First-principles data

Within rigid-ion Morse (force field), rutile-type ZrO2 in P42/mnm (+1% biaxial strain in the (001) plane) is found to have a volume of 13.0 Å³/atom. In experiments on unstrained ZrO2 (P21/c), the volume is 11.72 Å³/atom (diffraction).
Pt₂AgAu in P2/m (+1% (001) biaxial strain) was studied in EAM (force field), where its volume equals 15.7 Å³/atom.
Within PET-OMat-S (machine-learned potential), Ag₃RbS₂ in P-4m2 (0.5 GPa) is found to have a volume of 24.2 Å³/atom. As measured, Ag3RbS2 (C2/m) at ambient pressure has a volume of 23.08 Å³/atom (diffraction).
Within DFT (PBEsol), cubic Sr2Si in Fm-3m (+1.6% biaxial strain in the (001) plane) is found to have a volume of 36.5 Å³/atom. When unstrained Sr2Si (Pnma) is measured, the volume is 33.35 Å³/atom (diffraction).
TiTaGe in P4/nmm was studied in DFT (PBEsol), where its volume equals 15.8 Å³/atom.
Within GFN1-xTB (tight binding), ordered Sn₀.₁₂₅Ge₀.₆₂₅Si₀.₂₅ in I-4 is found to have a volume of 24.4 Å³/atom.
Within GFN1-xTB (tight binding), WMoSe₂S₂ in P1 (remark: doubtful: it relaxed to a cell whose proportions differ from the given one's by over 8%) is found to have a volume of 18.1 Å³/atom.
La₂Hf₂O₅Se₂ in I4/mmm was studied in DFT-LDA, where its volume equals 17.7 Å³/atom.